Task: estimate the MVS result for Ga2SbTe4 [I4/m].
Answer: density of states within about 0.4 eV of the Fermi energy 0.518 states/eV per atom

Task: estimate the r²SCAN+rVV10 result for cubic CrSe<sub>2</sub> [Pa-3, #205] (lattice parameters set to CrS<sub>2</sub> values).
Answer: density of states within about 0.4 eV of the Fermi energy 0.231 states/eV per atom, spin polarization near E<sub>F</sub> -34.52 % and largest single-site spin moment (m<sub>max</sub>) 2.423 Bohr magnetons

Task: estimate the AM05 result for cubic Si<sub>4</sub>Ge<sub>3</sub>C [P-43m, #215].
Answer: density of states within about 0.4 eV of the Fermi energy 0.123 states/eV per atom and ΔE<sub>mix</sub> vs. F-43m SiC and F-43m SiGe 266.0 meV per atom

Task: estimate the HSEsol result for orthorhombic Mn<sub>2</sub>LaGe<sub>2</sub> [Fmmm, #69].
Answer: density of states within about 0.4 eV of the Fermi energy 0.277 states/eV per atom, spin polarization near E<sub>F</sub> -32.42 % and largest single-site spin moment (m<sub>max</sub>) 4.223 Bohr magnetons
Experimentally, Mn2LaGe2 (I4/mmm) has an ordered moment of 3 μB (for Mn, 2 K, neutron diffraction).

Task: estimate the r2SCAN meta-GGA result for Be3Cu5S6Se2 [P3m1].
Answer: density of states within about 0.4 eV of the Fermi energy 0.484 states/eV per atom

Task: estimate the r2SCAN meta-GGA result for tetragonal Al<sub>2</sub>Cu<sub>2</sub>WCr [P4mm, #99].
Answer: density of states within about 0.4 eV of the Fermi energy 0.396 states/eV per atom, ω<sub>max</sub>(Γ) of the simulation cell 334.9 cm^-1 and ΔE<sub>mix</sub> vs. P4/nmm CrCuAl and P4/nmm WCuAl -3.321 meV per atom

Task: estimate the HSE06 hybrid DFT result for monoclinic Ga<sub>2</sub>AlLa<sub>3</sub>Ba<sub>3</sub>Si<sub>3</sub> [C2, #5].
Answer: density of states within about 0.4 eV of the Fermi energy 0.446 states/eV per atom

Q: What does LAK give for rock salt YSb?
A: The density of states within about 0.4 eV of the Fermi energy is 0.103 states/eV per atom.